Calculated properties

the Fe-Ni compound Fe$_3$Ni [Immm, #71] (at a pressure of 2 GPa) was studied in rMS-RPBEl, where its net magnetic moment μ equals 2.18 μB per atom. C$_{30}$H$_{16}$N$_9$ [P$\bar{1}$, #2] (at a pressure of 2 GPa) was studied in HSE06+D3(BJ) (remark: doubtful: the run may have ended in a false, metastable or unconverged electronic or spin state), where its net magnetic moment μ equals 0.01 μB per atom. Fe6Pt5Ni [Immm] (+2% biaxial strain in the (100) plane) was studied in BEEF-vdW, where its net magnetic moment μ equals 1.61 μB per atom. Within mBEEF, Fe$_2$O (iron oxide) [P$\bar{3}$m1, #164] is found to have a net magnetic moment μ of 2.27 μB per atom. Within HSE06, ErZrCo2 [P4/mmm] is found to have a net magnetic moment μ of 1.11 μB per atom. C$_{10}$H$_{24}$Cu$_2$N$_4$O$_8$ [P$\bar{1}$, #2] (at a pressure of 2 GPa) was studied in LDA (remark: not the ground state), where its net magnetic moment μ equals 0.00 μB per atom. Within LDA, iron mononitride (FeN) [I4/mmm, #139] is found to have a net magnetic moment μ of 0.00 μB per atom. Heusler Co$_2$MnGa [Fm$\bar{3}$m, #225] was studied in AM05, where its net magnetic moment μ equals 1.02 μB per atom. Experiment gives it a saturation moment per atom of 1.01 μB (L21, spontaneous magnetisation at 4.2 or 5 K). the Mn-Fe-Co-Ni compound MnFe$_3$Co$_2$Ni$_4$ [Pmm2, #25] was studied in SCAN+rVV10, where its net magnetic moment μ equals 1.88 μB per atom. Ba2FeMoO6 (barium iron molybdenum oxide) [P4/mmm] was studied in HSE06 (remark: doubtful), where its net magnetic moment μ equals 0.40 μB per atom. As measured, Ba2FeMoO6 (Fm-3m) has a saturation moment per atom of 0.372 μB (polycrystal, 10 K, SQUID magnetometry). CoFCl [P2$_1$/m, #11] (up-down-up-down spin configuration) was studied in rev-vdW-DF2, where its net magnetic moment μ equals 0.00 μB per atom. MnCr2SiSe6 [R3] (+2% biaxial strain in the (0001) plane, other dimensions held) was studied in PBEsol, where its net magnetic moment μ equals 0.95 μB per atom. Mn2Cl2BrI [Cm] (spins parallel) was studied in PBEsol, where its net magnetic moment μ equals 1.67 μB per atom. Within rMS-RPBEl, CaCo3CuB [P6/mmm] is found to have a net magnetic moment μ of 0.45 μB per atom. FePdB$_2$ (iron palladium boride) [Imma, #74] (antiferromagnetic order between adjacent (100) planes) was studied in PBEsol, where its net magnetic moment μ equals 0.00 μB per atom. the Zr-Ru-Co-Mg compound ZrRuCoMg [F$\bar{4}$3m, #216] (at the lattice parameters of ZrRuCoAl) was studied in HSE06 (remark: doubtful: the cells may be in different spin or electronic states, so their differences needn't come from the stated change), where its net magnetic moment μ equals 0.21 μB per atom. Within PBEsol, the Pt-Ni compound PtNi$_4$ [I4/mmm, #139] (ferromagnetic configuration) is found to have a net magnetic moment μ of 0.54 μB per atom. RhCo3Ni2Al6 [I4/mmm] was studied in mBEEF, where its net magnetic moment μ equals 0.21 μB per atom. Within WC, Mo2Ag3Co3 [Amm2] is found to have a net magnetic moment μ of 0.03 μB per atom. the Ti-Co compound Ti$_5$Co$_3$ [P4/mmm, #123] (at a pressure of 9 GPa) was studied in LDA (remark: doubtful: the result may owe much to the strain of another method's geometry), where its net magnetic moment μ equals 0.01 μB per atom. the Co-Pd compound Co$_5$Pd [P$\bar{3}$m1, #164] was studied in PBEsol, where its net magnetic moment μ equals 1.42 μB per atom. Within MS-B86bl, ordered MnPd$_2$Si$_{0.5}$Ge$_{0.5}$ [Amm2, #38] (antiferromagnetic order between adjacent (110) planes) is found to have a net magnetic moment μ of 0.00 μB per atom. the Fe-Ni compound FeNi$_3$ [I4/mmm, #139] was studied in HSE06, where its net magnetic moment μ equals 1.38 μB per atom. In experiments on Fe0.25Ni0.75 (Pm-3m), the saturation moment per atom is 1.22 μB (single crystal, 300 K, atomically ordered, volume magnetization). Within LDA, MnIn$_2$S$_2$Se$_2$ [C2, #5] (magnetic ordering: 120° spiral) is found to have a net magnetic moment μ of 0.00 μB per atom.